Calculated properties

formula; space group; case; functional; result; measured
LaMg2Pd; Cmcm; -; r²SCAN; volume per atom 23.8 Å³ per atom; -
HfMoNb4Sn2; P-4m2; -; isotropic Eliashberg theory in PBEsol; superconducting critical temperature Tc from the isotropic Eliashberg equations 20.9 K; -
Br2Li4O; P-6; -; r2SCAN+rVV10; volume per atom 17.5 Å³ per atom; -
Br2CdSSn; Cmcm; -; r2SCAN+rVV10 with independent particles and HSE06's gap, at long wavelengths; "long-wavelength birefringence in the independent-particle approximation 0.077; independent-particle refractive index in the long-wavelength limit 2.39"; -
CoLiO2; R3m; spin polarization neglected; r2SCAN+U; volume per atom 8.4 Å³ per atom; CoLiO2 (R-3m): volume 8.04 Å³/atom (298 K, diffraction)
PdTe3Tl2; P-3m1; -; GGA-PBEsol; magnetic moment per atom 0.00 μB per atom; -
AgAuS; C2/m; -; GGA-PBEsol; enthalpy of formation -0.05 eV atom⁻¹; -
CsIn3Sc2Te8; C2/m; temperature: 300; Boltzmann equation in PET-MAD, on a structure that the potential relaxed and DFT didn't; "MLIP-BTE ⟨κ_lat⟩ at room temperature 0.46 W/mK; κph at room temperature along the most thermally conductive direction, from the BTE using a machine learning potential (MLP) 0.67 W/mK; MLIP-BTE phonon thermal conductivity at room temperature, minimised over all directions 0.32 W/mK; max/min LTC anisotropy at room temperature (MLIP-BTE) 2.13; average isotopically pure lattice thermal conductivity at room temperature (BTE, machine-learning potential) 0.46 W/mK; MLIP-BTE average phonon linewidth normalized by frequency at room temperature 6.6 %"; -
Al2Mg3O18Si6; Cccm; -; r²SCAN; static k value 4.7; -
F8K2SrZr; I4/mmm; -; DD-r2SCANH with spin-orbit coupling; theoretical E_gap 11.51 eV; -
I2SeTeTh; C2/m; -; r²SCAN; "DOS effective mass of electrons mde 2.32 m_e; electron effective mass in the lightest direction 0.33 m_e; heaviest principal electron mass 3.51 m_e; energy separation to the next conduction band at the CBM 0.63 eV; hole density-of-states effective mass (r2SCAN) 5.64 m_e; mh* along the lightest direction 1.99 m_e"; -
ClO28Re7Sr4; P2; -; r²SCAN; enthalpy of formation -2.20 eV atom⁻¹; -